Calculated properties

At the DFT-PBEsol level, RuRhPt2Al4 in P4mm shows a bulk elastic modulus of 210 GPa. At the DFT-PBEsol level, zircon ScVO4 shows a bulk elastic modulus of 161 GPa. Experimentally, it has a bulk modulus of 178 GPa (zircon, 300 K, high-pressure powder XRD). At the DFT-PBEsol level, LaFeSi3 in No. 107 shows a bulk elastic modulus of 123 GPa. According to PET-OMat-S+D3(BJ) (machine-learned potential), GaSbSSe3 in P1 has a bulk elastic modulus of 21 GPa.